Hf3Nb5Ru4 in I4/mmm, -2% uniaxial strain along [001] by hybrid DFT (HSE06) -> theoretical bandgap energy 0.00 eV
Fr3OBr in P6_3/mmc, hexagonal by DFT (PBEsol) -> enthalpy of formation -1.34 eV per atom
ZrTiAg in I4mm, -2% uniaxial strain along [100] by TM -> density of states N(E) averaged over approximately E_F ± 0.2 eV 0.754 states/eV per atom, Fermi velocity averaged over the Fermi surface 3.097 10⁵ m/s, ΔE vs. the undeformed cell 2.767 meV atom⁻¹, uniaxial tensile stress (negative in compression) -2.216 GPa
Ag-Ni compound Ag4Ni in C2/m, monoclinic by hybrid DFT (HSE06) (remark: doubtful) -> mean atomic volume 16.7 Å³/atom
Hf-Pd-Cu compound HfPd2Cu in I4/mmm, tetragonal by DFT (PBEsol) -> Debye temperature Θ_D from the average sound velocity 325.2 K
LaTeF in R-3m, rhombohedral by hybrid DFT (HSE06) -> theoretical min. direct gap 2.172 eV
La-Ru compound LaRu in P6_3/mmc, hexagonal by HSEsol -> mean atomic volume 24.7 Å³/atom
Ba-Sr-Cu compound BaSr2Cu in P4mm, tetragonal by PET-OMAD-S (machine-learned potential) -> enthalpy of formation 0.07 eV per atom
Li-Y-Au-Ga compound LiYAuGa in F-43m, cubic by DFT (PBEsol) (remark: doubtful) -> relative permittivity ε_r (electronic contribution, averaged over directions) 23.21, directionally averaged long-wavelength refractive index 4.817
ordered BeSe0.25Te0.75 in P-4m2, tetragonal by DFT-LDA -> enthalpy of formation -0.46 eV per atom
KBaAs in F-43m by MACE-MPA-0 (machine-learned potential) -> mean atomic volume 39.6 Å³/atom
pyrite-type tin(IV) oxide in Pa-3, cubic, [110]–[001] shear strain: +2.25% by DFT-LDA -> lowest Γ-point phonon frequency excluding acoustic modes (imaginary reported as negative) 108.3 1/cm
Sr-Sc compound Sr2Sc in I4/mmm, tetragonal by DFT-LDA -> bulk modulus B_0 25 GPa
NaBrF2 in P6_3/mmc, hexagonal, 12 GPa by DFT (r2SCAN) (remark: doubtful) -> relative permittivity ε_r (electronic contribution, averaged over directions) 2.636, directionally averaged long-wavelength refractive index 1.624
AlSbSiS in P3m1, trigonal by MACE-MPA-0+D3(BJ) (machine-learned potential) -> elastic tensor component C44 8.76 GPa, Poisson's ratio (Hill) 0.333
Al-Cu compound AlCu in P2_1/m, monoclinic by DFT (PBEsol) -> mean atomic volume 13.3 Å³/atom [measured: AlCu (C2/m): volume 14.03 Å³/atom (diffraction)]